At the hybrid DFT (HSE06) level, Tl2HfBr6 (C2/m) (remark: without LO-TO splitting) shows a top zone-centre optical mode of 200 cm⁻¹.

At the PET-OMat-S (machine-learned potential) level, the La-Ag-Ga-Al compound LaAgGa$_2$Al (I$\bar{4}$m2, no. 119) (remark: without LO-TO splitting) shows a top zone-centre optical mode of 248 cm⁻¹.

At the DFT-PBEsol level, the Ti-Ta compound TiTa$_4$ (R$\bar{3}$m, no. 166) (remark: without LO-TO splitting) shows a top zone-centre optical mode of 192 cm⁻¹.

In experiments on unstrained BaSbO3 (breathing-distorted cubic perovskite, Fm-3m), the highest zone-centre phonon is 672 cm⁻¹ (powder, Raman scattering). At the HISS+SOC level, BaSbO$_3$ (R$\bar{3}$, no. 148) (-2.25% equibiaxial strain in (11$\bar{2}$0)) (remark: without LO-TO splitting) shows a top zone-centre optical mode of 716 cm⁻¹.

In the lab, unstrained NbS2 (3-layer polytype, R3m) shows a highest zone-centre phonon of 450 cm⁻¹ (Raman spectroscopy). According to r²SCAN+D3(BJ), 2H-NbS$_2$ (P6$_3$/mmc, no. 194) (-2.4% equibiaxial strain in (0001)) (remark: without LO-TO splitting) has a top zone-centre optical mode of 433 cm⁻¹.

According to hybrid DFT (HSE06), Cd3MgSe4 (R3m) (remark: without LO-TO splitting) has a top zone-centre optical mode of 297 cm⁻¹.

As measured, Rb2SnCl6 (Fm-3m) has a highest zone-centre phonon of 318 cm⁻¹ (at room temperature, by Raman spectroscopy, on small crystals). According to DFT-PBEsol, vacancy-ordered double perovskite Rb$_2$SnCl$_6$ (Fm$\bar{3}$m, no. 225) (remark: without LO-TO splitting) has a top zone-centre optical mode of 299 cm⁻¹.

At the DFT (r2SCAN) level, the rubidium lithium rhodium bromide Rb$_2$LiRhBr$_6$ (P$\bar{3}$m1, no. 164) (uniaxial [11$\bar{2}$0] strain of +3%) (remark: without LO-TO splitting) shows a top zone-centre optical mode of 287 cm⁻¹.

At the DFT (LDA) level, Sb$_3$AlNAs$_3$ (Cm, no. 8) (remark: without LO-TO splitting) shows a top zone-centre optical mode of 669 cm⁻¹.

At the PET-OMat-S+D3(BJ) (machine-learned potential) level, Ge$_5$C$_3$ (I$\bar{4}$2m, no. 121) (remark: without LO-TO splitting) shows a top zone-centre optical mode of 654 cm⁻¹.

At the hybrid DFT (HSE06) level, L12 Fe$_3$Ge (uniaxial [111] strain of -3%) (remark: without LO-TO splitting) shows a top zone-centre optical mode of 306 cm⁻¹.

At the DFT-PBEsol level, SrPd7 (Fm-3m) (remark: without LO-TO splitting) shows a top zone-centre optical mode of 229 cm⁻¹.

At the DFT-PBEsol level, the Zn-Cd-Al compound Zn$_2$CdAl$_2$ (I4/mmm, no. 139) (remark: without LO-TO splitting) shows a top zone-centre optical mode of 314 cm⁻¹.

At the DFT-PBEsol level, the Sr-Y-Ga compound SrYGa$_2$ (Amm2, no. 38) (remark: without LO-TO splitting) shows a top zone-centre optical mode of 195 cm⁻¹.

At the DFT (r2SCAN) level, the Ti-Ir-Al compound Ti$_2$IrAl$_3$ (R$\bar{3}$m, no. 166) (remark: without LO-TO splitting) shows a top zone-centre optical mode of 553 cm⁻¹.

At the rVV10 level, SiGe$_5$P$_6$ (Cm, no. 8) (remark: without LO-TO splitting) shows a top zone-centre optical mode of 443 cm⁻¹.